PBEsol predicts that tetragonal C2Sr (+3% strain along the [001] axis, no transverse cell relaxation) has a calculated smallest direct gap of 2.249 eV.
LDA predicts that trigonal AlGa2N3 [P-3m1, no. 164] has a calculated smallest direct gap of 2.212 eV. In the lab, AlGa2N3 (alloy, P63mc) shows a band gap of 4.09 eV (film, photoluminescence peak).